PET-OMAD-S (machine-learned potential) gives the neutral point defect Hf_{Nb} (site 1 of 3) in trigonal Hf₂Ti₃Nb₃C₄ in P3m1 (vs. pure elements, 48 atoms/cell) an E_form of -0.14 eV.
r²SCAN+rVV10 gives tetragonal CaAg₄Zn₂ in I4/mmm a calculated energy gap of 0.00 eV.
PET-MAD-S 1.6 (machine-learned potential) predicts that orthorhombic MgHg₃STe₃ in Amm2 has a compression modulus of 40 GPa.
HSE predicts that AuCu4 in C2/m has a density of states within about 0.4 eV of the Fermi energy of 0.216 states/eV per atom.
HSE gives the neutral point defect Co_{Ni} in cubic ZrCoNiZn in F-43m (vs. pure elements, 32 atoms/cell) (remark: doubtful: it includes the strain energy of another functional's geometry) an E_form of -5.92 eV.
rev-vdW-DF2 predicts that a two-dimensional crystal of rhombohedral AlCl₃ in R-3 (1 ML) has an E_vac − E_VBM of 8.06 eV.
SevenNet-l3i5 (machine-learned potential) gives the point defect Te_{Br} in tetragonal Y₂O₂BrI in P4mm (1 of 4 replaced) (remark: doubtful: it includes the strain energy of another functional's geometry) a substitution energy E_sub of 2.16 eV.
HISS predicts that monoclinic Bi₂AsS₂(010) in C2/m (4.0 Å slab) has an E_vac − E_VBM of 5.52 eV.
GGA-PBEsol predicts that Pt2Pd10AsP in I4/mmm has a density of states within about 0.4 eV of the Fermi energy of 0.785 states/eV per atom and a ΔH_mix relative to PtPd₅As (P4/mmm) and PtPd₅P (P4/mmm) of 2.950 meV per atom.
r²SCAN+D3(BJ) predicts that a two-dimensional crystal of monoclinic HfZrS₂Se₂ in C2/m (5 ML) has a CBM depth below vacuum of 5.21 eV.
PET-MAD-S 1.6 (machine-learned potential) predicts that RbCaF3 in P4/mbm has a ΔH_f of -3.75 eV per atom.
r²SCAN predicts that the point defect Ir_{W} in cubic WAl₁₂ in Im-3 (1 of 4 replaced) (remark: doubtful) has a density of states within about 0.4 eV of the Fermi energy of 0.272 states/eV per atom.
r²SCAN+SOC predicts that monoclinic Mo₂ReS₅Te in Cm has a density of states within about 0.4 eV of the Fermi energy of 0.319 states/eV per atom.
AM05 gives monoclinic ScPdIn₂ in C2/m a density of states within about 0.2 eV of the Fermi energy of 0.618 states/eV per atom.
HSE predicts that tetragonal Co₄Cu(101) in I4/m (8.9 Å slab) (remark: doubtful: the cells may be in different spin or electronic states, so their differences needn't come from the stated change) has a density of states within about 0.2 eV of the Fermi energy of 0.185 states/eV per atom, a spin polarisation of the electronic states near the Fermi level of -2.03 % and a largest local magnetic moment (spin contribution) of 2.154 Bohr magnetons.
HSE gives a neutral Hf-on-Zr antisite in HfZrNi4 in F-43m (24-atom cell) a density of states within about 0.4 eV of the Fermi energy of 0.503 states/eV per atom.
r²SCAN gives monoclinic Cd₂HfSnO₆ in P2₁/c an average electron effective mass of 0.28 m_e.
HISS gives Hf6PtIn2 in P-62m a density of states within about 0.4 eV of the Fermi energy of 0.590 states/eV per atom.
DFT-LDA predicts that a neutral Ge-on-Si antisite (next to 4 Sn) in Sn2Ge5Si5 in P-4m2 (48-atom cell, from the pure elements) has an E_form of -0.12 eV.
In experiments on undoped YInO3 (P63cm), the band gap is 3.8 eV (powder, diffuse reflectance edge). GGA-PBEsol predicts that the point defect Sb_{In} in hexagonal YInO₃ in P6₃cm (1 of 6 replaced) (remark: doubtful) has a calculated widest gap in the density of states around E_F of 1.105 eV.
r²SCAN predicts that the point defect Ti_{Sc} (site 3 of 4) in monoclinic Sc₅In₃N₈ in P2/m (1 of 10 replaced) has a unit-cell parameter a of 6.400 Å, a unit-cell edge length b of 3.228 Å, a lattice parameter c of 9.096 Å, a doped-site bond distance d_avg, averaged over the 6 nearest neighbours of 2.205 Å and a volume change per atom of -0.836 %.
GGA-PBEsol predicts that a neutral H interstitial in CuRhF6 in R-3 (32-atom cell) has a total spin moment per cell of 7 Bohr magnetons and a largest local magnetic moment (spin contribution) of 0.767 Bohr magnetons.
r²SCAN+D3(BJ) predicts that the neutral point defect Te_{Se} in trigonal PtSeTe in P-3m1 (vs. pure elements, 24 atoms/cell) has an E_form of -0.07 eV.
HSE gives the point defect Be_{Cu} (site 1 of 2) in famatinite-type Cu₃AsSe₄ (1 of 12 replaced) (remark: doubtful: it includes the strain energy of another functional's geometry) a substitution energy E_sub of -0.44 eV.